First-principles data

tetragonal CuAu7(112) [I4/mmm, no. 139] by DFT-r2SCAN => vacuum work function 4.99 eV
orthorhombic ScMoB4 [Pbam, no. 55], H_i by the study of a defect (r²SCAN+rVV10, against HSE06's band edges) => defect formation energy at mid-gap under the most favorable growth conditions 1.65 eV
rhombohedral ordered Li2PdSn0.5Ge0.5 [R3m, no. 160] by r²SCAN+rVV10 => net magnetization 0.00 μB/atom
Ba3In2O6 [I4/mmm], (001) surface, sites: 1 by the study of adsorption in the RPA (on RPBE's orbitals and r²SCAN's structures) => CO adsorption energy E_ads calculated within the random-phase approximation (RPA) 0.19 eV
GaCl [Cmcm] by optB86b-vdW => V/N 24.4 Å3/atom
tetragonal Rh2AlSn [P4/mmm, no. 123] by DFT-r2SCAN => ρ_calc 9.68 g/cm^3, cohesive energy (E_coh) 5.11 eV atom⁻¹, DOS(EF) 0.366 per eV per atom
monoclinic Ba3Zr2S7 [P2_1/m, no. 11] by DFT-HSE06 => calculated smallest direct band-gap energy Eg,dir 1.48 eV; vs measured: Ba3Zr2S7 (P42/mnm): band gap = 1.28 eV (single crystal, 295 K, photoluminescence peak)
hexagonal Nb3C2Se2 [P6_3mc, no. 186] by r²SCAN+rVV10 => sliding barrier ΔE_slide 1.49 meV/Å^2, interlayer sliding barrier (at the harder gap if there are two) 1.49 meV/Å^2
rhombohedral ScTa3C4 [R-3m, no. 166] by DFT-PBEsol => heat of formation -0.73 eV atom⁻¹
BaThAlP3 [Pnma] by DFT-r2SCAN => calculated E_gap 0.87 eV
tetragonal Ba3Lu2Cu2O5Te2 [I4/mmm, no. 139] by SCAN => net magnetization 0.00 μB/atom
orthorhombic Ca7TiN6 [Ibam, no. 72] by DFT-r2SCAN => calculated E_gap 1.68 eV
hexagonal ThPt3 [P6_3/mmc, no. 194] by DFT-r2SCAN => V/N 18.8 Å3/atom
cubic TaRe [Pm-3m, no. 221] by DFT-r2SCAN => net magnetization 0.00 μB/atom
orthorhombic TlZnOF3 [Pmn2_1, no. 31] by r²SCAN+rVV10 => net magnetization 0.00 μB/atom
orthorhombic Cs2Pt2In(010) [Ibam, no. 72] by r²SCAN+rVV10 => vacuum work function 2.13 eV
tetragonal ZrFe2Si2(001) [I4/mmm, no. 139], slab: large by DFT-r2SCAN => r2SCAN-calculated chlorine adsorption energy ΔE_Cl -2.71 eV, OH adsorption energy (r2SCAN) -1.96 eV, difference in adsorption energy (Cl minus OH) at the r2SCAN level -0.75 eV
orthorhombic Rb3IrO5 [Cmcm, no. 63] by DFT-r2SCAN => net magnetization 0.00 μB/atom
orthorhombic LaCoAl [Pnma, no. 62] by DFT-r2SCAN => B0 56 GPa
tetragonal Re5B2P(114) [I4/mcm, no. 140] by DFT-r2SCAN => surface formation energy 2.27 J/m^2
cubic CuPt3O4 [Pm-3n, no. 223] by DFT-r2SCAN => B0 227 GPa
triclinic Ni6IrZn3Ga2(-221) [P1, no. 1], treated as non-magnetic by DFT-r2SCAN => surface formation energy 1.68 J/m^2
tetragonal Li3In2AlTe6(110) [I-42d, no. 122] by r²SCAN+rVV10 => valence band maximum below the vacuum level 5.89 eV
tetragonal CoNi8 [I4/mmm, no. 139] by DFT-r2SCAN => ρ_calc 9.27 g/cm^3, ΔE vs. competing phases -1 meV atom⁻¹, cohesive energy (E_coh) 4.67 eV atom⁻¹, DOS(EF) 0.82 per eV per atom
rhombohedral KTiO(OH)3(01-12) [R-3c, no. 167] by DFT-r2SCAN => valence band maximum below the vacuum level 6.03 eV
KPt8Si6 [P4/mmm] by a learned potential, on a structure that the potential relaxed and DFT didn't => MLIP-relaxed volume (no DFT relaxation) 16.99 Å3/atom, formation energy from a machine-learning potential on its own relaxed structure without DFT relaxation -0.492 eV atom⁻¹, ΔE_MLIP vs. competing phases (MLIP-relaxed, not DFT-relaxed) 157 meV atom⁻¹
trigonal Bi2ScZr4N4 [P-3m1, no. 164] by DFT-r2SCAN => V/N 16.4 Å3/atom
monoclinic ordered Hf0.25Ti0.75Si(210) [Pm, no. 6], slab: large by the study of adsorption in BEEF-vdW (on RPBE's structures) => BEEF-vdW ensemble spread of the H* binding energy 0.07 eV
tetragonal Na2Pd5AlI2Cl2 [I4/mmm, no. 139] by r²SCAN+rVV10 => heat of formation -0.96 eV atom⁻¹
hexagonal BaGaSbO [P6_3mc, no. 186] by r²SCAN+rVV10 => B0 52 GPa
TiSiTe [P4/ncc] by r²SCAN+D4 => heat of formation -0.68 eV atom⁻¹
cubic Tb7BiO12 [Pa-3, no. 205] by DFT-HSE06 (remark: 4f levels left out) => calculated energy gap including spin-orbit interaction 3.72 eV